Calculated properties

crystal, symmetry, system, functional, remark, result, expt.
NaC, I4_1/acd, "(001) biaxial strain, ε = +0.75%", RPBE, -, calculated smallest direct gap 3.706 eV, -
TiSi2N4, I-42d, -, PET-MAD-S 1.6 (machine-learned potential), -, volume 10.5 Å³/atom, -
CdCl2, R-3m, -, MACE-MPA-0+D3(BJ) (machine-learned potential), -, volume 24.7 Å³/atom, volume 24.94 Å³/atom (diffraction)
BiSb3Se3Te3, R3m, -, PBE+D3(BJ), -, energy of formation -0.23 eV/atom, -
Co2Rh, P-3m1, "(0001) biaxial strain, ε = +2%", PBEsol, -, strain normal to the (0001) plane -1.318 %, -
ZnMgNI, R3m, -, HSE06+D3(BJ), -, calculated band gap 0.21 eV, -
Pb6S3SeTe2, C2/m, -, r2SCAN+rVV10, doubtful: it includes the strain energy of another functional's geometry, energy of formation -0.63 eV/atom, -
HfZrC2, P4/mmm, -3% uniaxial strain along [100], PET-OMAD-S (machine-learned potential), -, lowest optical phonon at the zone centre (negative if imaginary) 165.1 cm⁻¹, -